tetragonal NiMn2Na3P3 (#129)
functional: DFT (r2SCAN)
highest magnetic moment on any atom: 3.72 Bohr magnetons
volume magnetization μ_0M: 0.00 T
abs(P(E_F)): 0.0 %
magnetic energy difference ΔE = E_other − E_FM (lowest-energy other order): -543 meV per magnetic atom

cubic HgPt4U (#216)
functional: DFT (PBE)
volume: 18.4 Å³ per atom

cubic Pb2Pd3S2 (#199)
functional: DFT (r2SCAN)
ρ: 8.96 g/cm^3
formation energy with respect to competing phases: 10 meV/atom
E_coh: 3.89 eV per atom
density of states at the Fermi level: 0.32 per eV per atom
experiment: Pb2Pd3S2 (laflammeite, monoclinic): density = 9.41 g/cm³ (natural mineral, calculated from X-ray cell)

tetragonal Au2CaO4 (#88)
functional: DFT (PBE)
ρ: 8.77 g/cm^3
formation energy with respect to competing phases: -198 meV/atom
E_coh: 4.02 eV per atom

orthorhombic Ga3In (#59)
functional: DFT (r2SCAN)
volume: 20.6 Å³ per atom

Sr2ZnTeO6 (P21/c)
functional: Slack's formula on r²SCAN's elastic constants
κ_L (Slack, 300 K): 2.8 W/m·K

β-Cu2HgI4 (I-42m)
functional: DFT (r2SCAN)
volume: 33.4 Å³ per atom
experiment: volume = 32.45 Å³/atom (diffraction)

W4FeCoB4 (P4/m)
functional: DFT (r2SCAN)
volume: 10.4 Å³ per atom

orthorhombic ZnCuMn (#74)
functional: DFT (PBE)
calculated band gap: 0.00 eV

orthorhombic CoBrCl (#25)
functional: DFT (PBE)
volume: 30.7 Å³ per atom

monoclinic Mn2NiLi3O6 (#5)
functional: r²SCAN+U
ρ: 4.50 g/cm^3
formation energy with respect to competing phases: 24 meV/atom

monoclinic gallium phosphate (#5), temperature: 1200
functional: PET-MAD corrected by r²SCAN
mean linear thermal expansion coefficient from 300 to 1200 K by molecular dynamics with a DFT-corrected potential: 6.2 ppm/°C
abs(mean α_L) over 300–1200 K: 6.2 ppm/°C